LDA gives C2Hf2NNb (P3m1, #156) a calculated bandgap energy of 0.00 eV.

Measurements on CaO (NaCl type, Fm-3m) at ambient pressure find a band gap of 7.0 eV (approximate value). PBE0@PBE predicts that calcia (CaO) (P = 12 GPa) has a calculated bandgap energy of 6.32 eV.

GGA-PBE predicts that TaZrC2 (P4/mmm) has a calculated bandgap energy of 0.00 eV.

Experimentally, TlInS2 (monoclinic layered, C2/c) has a band gap of 2.23 eV (300 K, optical measurements). HSE gives TlSe-type thallium indium sulfide (I4/mcm, #140) a calculated bandgap energy of 1.51 eV.

LAK gives Li2NaSb (Fm-3m, #225) (P = 7.5 GPa) a calculated bandgap energy of 1.28 eV.

HSE predicts that N2ScY (P4/nmm, #129) (using the ScInN2 cell parameters) has a calculated bandgap energy of 0.86 eV.

PBE0 predicts that C2HfSi (P-4m2, #115) (+1.5% biaxial strain in (001), no Poisson relaxation) (remark: doubtful: the step to a band edge, which was taken from another method's bands, may not hold here) has a calculated bandgap energy of 1.36 eV.

GGA-PBE predicts that Au2BiSn (P-6m2) has a calculated bandgap energy of 0.00 eV.